Sc3Pt2Sn3 (P-62m) was studied in AM05, where its atomic volume equals 19.9 Å³ per atom.
Gd3Pd5RhIn3 (Imm2) was studied in PET-OMat-S (machine-learned potential), where its atomic volume equals 19.9 Å³ per atom.
Nb (Fddd) was studied in DFT (PBEsol), where its atomic volume equals 17.8 Å³ per atom. When Nb (Im-3m) is measured, the volume is 18.56 Å³/atom (diffraction).
CaHfN2 (P4/nmm) was studied in optB88-vdW, where its atomic volume equals 15.7 Å³ per atom.
KNa2Au3P2 (R-3m) was studied in HSE06 hybrid DFT, where its atomic volume equals 23.8 Å³ per atom.
Mn5Hg2S6Se (Imm2) was studied in DFT (PBEsol) (remark: not the ground state), where its atomic volume equals 22.6 Å³ per atom.
TiMo2Se6 (P3m1) ((0001)-plane biaxial strain: -1.5%) was studied in r²SCAN+D3(BJ), where its atomic volume equals 20.4 Å³ per atom.
AlPS3Se (P1) was studied in PET-OMat-S+D3(BJ) (machine-learned potential), where its atomic volume equals 22.5 Å³ per atom.
Within SCAN, BaMgSb (I4/mmm) is found to have an atomic volume of 32.7 Å³ per atom.
K3AgTe (P63/m) was studied in DFT (PBEsol), where its atomic volume equals 38.4 Å³ per atom.
Within HSE06 hybrid DFT, W3Ta2C5 (P-6m2) is found to have an atomic volume of 10.7 Å³ per atom.
ordered Cu2HgSi0.5Ge0.5S4 (Pm) ([100] axis strained uniaxially by -0.5%) was studied in r2SCAN meta-GGA, where its atomic volume equals 19.5 Å³ per atom.
Hf3MoN (Pm-3m) was studied in SevenNet-0 (machine-learned potential), where its atomic volume equals 17.3 Å³ per atom.
cubic NbC ([111] axis strained uniaxially by +2.25%) was studied in HSE06 hybrid DFT, where its atomic volume equals 11.2 Å³ per atom. Experimentally, unstrained NbC (Fm-3m) has a volume of 11.16 Å³/atom (diffraction).
BaMgO2 (P3121) was studied in DFT (PBEsol), where its atomic volume equals 16.7 Å³ per atom.
MoPbO2 (C2/m) was studied in rVV10, where its atomic volume equals 16.4 Å³ per atom.
MoRu3 (Pmm2) was studied in DFT (PBEsol), where its atomic volume equals 13.8 Å³ per atom.
tetragonal rutile SnO2 ((100)-plane biaxial strain: +1.5%) was studied in HISS, where its atomic volume equals 11.9 Å³ per atom. Experiment gives unstrained SnO2 (P42/mnm) a volume of 11.97 Å³/atom (diffraction).
AlNbO4 (F-43m) (at 8 GPa) was studied in PET-OMAD-S+D3(BJ) (machine-learned potential), where its atomic volume equals 21.9 Å³ per atom.
InAl2P2Sb (I-4m2) was studied in PET-OMat-S (machine-learned potential), where its atomic volume equals 25.6 Å³ per atom.
Within r²SCAN+SOC, ordered Sn0.5Ge0.4Si0.1 (Imm2) (at 6 GPa) is found to have an atomic volume of 26.0 Å³ per atom.
Within r2SCAN meta-GGA, Al2Se3 (R-3) is found to have an atomic volume of 20.9 Å³ per atom. Experimentally, Al2Se3 (Cc) has a volume of 24.63 Å³/atom (diffraction).
ferroelectric LiTaO3 (at 15 GPa) was studied in optPBE-vdW, where its atomic volume equals 9.8 Å³ per atom. When LiTaO3 (R3c) at ambient pressure is measured, the volume is 10.57 Å³/atom (293 K, diffraction).
AgCuCdGeS4 (I-4) was studied in r2SCAN meta-GGA, where its atomic volume equals 21.3 Å³ per atom.
Sn3GeSi2 (Imm2) was studied in optB88-vdW, where its atomic volume equals 28.7 Å³ per atom.
chalcopyrite MgSiN2 ([110] axis strained uniaxially by +3%) was studied in PET-OMat-S (machine-learned potential), where its atomic volume equals 10.9 Å³ per atom.
Within mBEEF, Mg5S4Te (I-4m2) (+0.75% biaxial strain in the (001) plane) is found to have an atomic volume of 24.6 Å³ per atom.
IrNi (Pm-3m) was studied in HSE12 (remark: doubtful: a missing or small moment may come from starting with too little spin, or none), where its atomic volume equals 12.1 Å³ per atom.
Within PET-OMat-S (machine-learned potential), hollandite TiO2 (I4/m) is found to have an atomic volume of 13.2 Å³ per atom. When TiO2 (P42/mnm) is measured, the volume is 10.40 Å³/atom (diffraction).
Within r2SCAN meta-GGA, ordered CdSnS0.5SeTe0.5 (Pmm2) is found to have an atomic volume of 25.8 Å³ per atom.
Tl2PdHgF6 (C2/m) was studied in SevenNet-l3i5 (machine-learned potential), where its atomic volume equals 18.5 Å³ per atom.
Within BLYP, TaAu (P4/mmm) is found to have an atomic volume of 18.6 Å³ per atom.